GaIn3Te4 [No. 8]; HSE06+D3; atomic volume 35.0 A^3/atom
BiSeI [No. 11]; r²SCAN+D3(BJ); atomic volume 36.1 A^3/atom [experimental value: BiSeI (Pnma): volume 32.34 Å³/atom (293 K, diffraction)]
spinel Cr2ZnSe4; DFT (PBEsol); atomic volume 20.2 A^3/atom
NbIr3 [P63/mmc]; r²SCAN+SOC; atomic volume 14.8 A^3/atom [experimental value: NbIr3 (Pm-3m): volume 14.75 Å³/atom (diffraction)]
AuK2I3Br2 [No. 2]; HSE06 hybrid DFT; atomic volume 40.9 A^3/atom
Co3Fe2Ni2 [No. 8]; DFT (PBEsol); atomic volume 10.6 A^3/atom
CdZnAs4 [No. 22]; DFT (PBEsol); atomic volume 22.7 A^3/atom
Ag6Au2Al [Immm]; r²SCAN+SOC; atomic volume 17.0 A^3/atom
TlAgI2 [No. 140]; r2SCAN meta-GGA; atomic volume 34.4 A^3/atom [experimental value: volume 33.30 Å³/atom (diffraction)]
MoZrHfO6 [No. 8]; DFT (PBEsol); atomic volume 11.0 A^3/atom
MgZn2Cd3SeSTe4 [Cm]; r2SCAN meta-GGA; atomic volume 29.7 A^3/atom
CdHg3SSe3 [Amm2]; HSE06 hybrid DFT; atomic volume 28.5 A^3/atom